## Co2Al5 (P63/mmc), +0.8% biaxial strain in the (0001) plane
PET-MAD-S 1.6 (machine-learned potential) results
cell volume per atom: 13.6 Å^3/atom
experiment: unstrained Co2Al5 (P63/mmc): volume = 13.67 Å³/atom (diffraction)

## monoclinic Ta4NbTiC4 (No. 12)
DFT (PBE) results
mean distance d_avg of the 6 nearest atoms from the Ti site: 2.225 Å

## rhombohedral CuSnSb2 (No. 160)
PET-OMat-S (machine-learned potential) results
cell volume per atom: 30.3 Å^3/atom

## tetragonal YSc2In3N6 (No. 107)
PET-OMAD-S (machine-learned potential) results
transverse acoustic velocity v_T in polycrystalline form: 3.998 km/s
θ_D from the mean sound velocity: 570.2 K

## AgNO3 (R-3c)
PBE+D3 results
remark: doubtful: it relaxed to a cell whose proportions differ from the given one's by over 8%
computed E_g (direct): 1.740 eV

## tetragonal ordered InAs0.5Sb0.5 (No. 115)
DFT (PBEsol) results
cell volume per atom: 31.4 Å^3/atom

## orthorhombic ordered Sn0.25Ge0.75O2 (No. 71)
DFT (PBEsol) results
m_h* (harmonic average over directions): 1.313 m_0

## orthorhombic FeCoPdCu (No. 47)
SevenNet-l3i5 (machine-learned potential) results
remark: doubtful: it relaxed to a cell whose proportions differ from the given one's by over 8%
Hill shear modulus: 55.70 GPa
Young's modulus E in the Hill approximation: 150.4 GPa
ν_H: 0.350
longitudinal sound speed in the polycrystalline material: 5.080 km/s
transverse acoustic velocity v_T in polycrystalline form: 2.443 km/s
θ_D from the mean sound velocity: 350.8 K

## orthorhombic Hf2ZrNbO8 (No. 38), +1% biaxial strain parallel to (010), zero out-of-plane strain
DFT (PBEsol) results
mean nearest-neighbour distance: 2.051 Å
smallest first-neighbour distance of niobium: 2.025 Å
distance from niobium to the furthest atom in its first coordination sphere: 2.378 Å

## trigonal ordered HgS0.5Se0.5 (No. 156), +2% uniaxial strain parallel to [0001]
Stillinger-Weber (force field) results
cell volume per atom: 26.8 Å^3/atom

## Te-I
PBEsol+D3 results
remark: doubtful
Hill shear modulus: 30.59 GPa
Young's modulus E in the Hill approximation: 76.00 GPa
c11: 76.64 GPa
c12: 16.90 GPa
c13: 44.39 GPa
c33: 100.2 GPa
experiment: shear modulus = 16.7 GPa (A8), Young's modulus = 41 GPa, C11 = 32.7 GPa (trigonal, single crystal, constant electric field), C12 = 9.1 GPa (single crystal), C13 = 26 GPa, C33 = 70.8 GPa (single crystal)

## orthorhombic TiV3O8 (No. 47)
SevenNet-0 (machine-learned potential) results
total-energy difference E − E(ordered Immm): -3.311 meV per atom